InSc₂B₃N₆ in Amm2, No. 38 by PET-MAD-S 1.6 (machine-learned potential) → volume 10 Å³/atom
ZrSiC2 in P3m1 by rev-vdW-DF2 (remark: doubtful: it includes the strain energy of another functional's geometry) → formation energy -0.1 eV/atom
bismuth orthotantalate (BiTaO₄) in Cmmm, No. 65 by PW91 → volume 15 Å³/atom; vs measured: BiTaO4 (Pnna): volume = 13.72 Å³/atom (diffraction)
RbGeBrI₂ in Cm, No. 8, +2.4% uniaxial strain along [001] by PBE → hole mass (harmonic mean over directions) 0.367 m_e, energy relative to the unstrained cell 0.789 meV/atom, uniaxial stress, positive in tension 0.228 GPa
CuAgZr₂Si₄ in P4̄m2, No. 115, +1% uniaxial strain along [110] by PBE → density of states within about 0.2 eV of the Fermi level 0.402 states/eV per atom
Sb4Se3Te3, sheet, +1.5% uniaxial strain along a shortest lattice vector by PBEsol → ionization energy 5.3 eV
SnZr₂SiO₈ in I4̄m2, No. 119, +1% biaxial strain in the (001) plane by PBE → hole mass (harmonic mean over directions) 3.760 m_e, energy relative to the unstrained cell 2.034 meV/atom, mean in-plane stress, positive in tension 2.875 GPa
SnTiPb₂O₆ in Pmm2, No. 25, -2.4% biaxial strain in the (001) plane by PBEsol → energy relative to the unstrained cell 8.354 meV/atom, mean in-plane stress, positive in tension -2.713 GPa
calcium metal (Ca) in Im3̄m, No. 229 by PET-MAD-S 1.6 (machine-learned potential) → energy relative to the I4/mmm structure 0.00 meV/atom
nickel monosilicide (NiSi) in P6₃/mmc, No. 194 by LDA (remark: doubtful: it includes the strain energy of another functional's geometry) → energy relative to the Pnma structure 548.2 meV/atom
NiRhCo2 in R-3m by PBE → Drude plasma energy (along c) 5.548 eV, resistivity times mean free path, ρλ (mean over directions) 5.586 10⁻¹⁶ Ω m², resistivity times mean free path, ρλ (in the basal plane) 5.024 10⁻¹⁶ Ω m², resistivity times mean free path, ρλ (along c) 7.195 10⁻¹⁶ Ω m²
LiBiO2 in R-3m by MACE-MPA-0 (machine-learned potential) → elastic constant C11 142.7 GPa, elastic constant C12 79.06 GPa, elastic constant C13 27.62 GPa, elastic constant C33 91.73 GPa, elastic constant C44 16.26 GPa
NaLuSSe in I4₁md, No. 109, +1.5% uniaxial strain along [110], other dimensions held by PBE → calculated smallest direct gap 1.994 eV
body-centered tetragonal elemental tin in I4/mmm, No. 139 by PET-OMAD-S (machine-learned potential) → bulk modulus 53 GPa; vs measured: bulk modulus = 56.65 GPa (body-centered tetragonal, high-pressure phase, extrapolated to zero pressure, diamond anvil XRD)
Ti₂BaSrO₆ in Fm3̄m, No. 225 by r2SCAN (remark: doubtful: it includes the strain energy of another functional's geometry) → formation energy -3.4 eV/atom
Na₂H₂OSe in Pm, No. 6, at 4 GPa by PBE → calculated band gap 2.4 eV
rock salt zirconium(IV) carbide by r2SCAN → density of states within about 0.2 eV of the Fermi level 0.130 states/eV per atom
TaCl2Br2 in Cm, at 3 GPa by PET-MAD-S 1.6+D3(BJ) (machine-learned potential) → volume 24 Å³/atom
RuTiSr₂O₆ in P4/mcc, No. 124 by PBEsol (remark: doubtful: it includes the strain energy of another functional's geometry) → energy relative to the I4/m order 3.362 meV/atom
Mg₃Cd₃P₄ in P4̄2m, No. 111 by PBE → calculated smallest direct gap 0.323 eV
face-centered cubic platinum by PET-MAD-S 1.6 (machine-learned potential) → energy relative to the hcp structure -54.89 meV/atom
InAu₂ in Amm2, No. 38, -1.5% biaxial strain in the (001) plane by PBE → lattice constant a 4.330 Å, lattice constant b 3.296 Å, lattice constant c 16.91 Å, density 14.00 g/cm³, mean distance to the nearest neighbour 2.856 Å, shortest distance from Au to its first shell of neighbours 2.821 Å
Mo₂S₂SeTe in P3m1, No. 156 by LDA → volume 19 Å³/atom
Zn₄MgO₅ in P3m1, No. 156, +2% uniaxial strain along [1-100] by PET-OMat-S (machine-learned potential) → energy relative to the unstrained cell 1.934 meV/atom, uniaxial stress, positive in tension 2.549 GPa